formula	symmetry	case	functional	result	measured
Rb$_{2}$SnH$_{5}$F	I4mm, no. 107	+2.25% [100] uniaxial strain	DD-r2SCANH	calculated min. direct gap 4.775 eV; median ħω of optical transitions 10.40 eV	-
TiS$_{2}$Br$_{2}$	C2/m, no. 12	-	HSE06+D3	calculated min. direct gap 2.025 eV	-
InSc$_{3}$N$_{4}$	R3m, no. 160	under biaxial strain of +3.6% in the (0001) plane	GW (G₀W₀@r2SCAN)	calculated min. direct gap 2.532 eV	-
2H delafossite InAgO$_{2}$	-	-	DFT-HSE06	calculated min. direct gap 2.593 eV	InAgO2 (3-layer polytype, R-3m): smallest direct gap = 3.0 eV (powder, diffuse reflectance)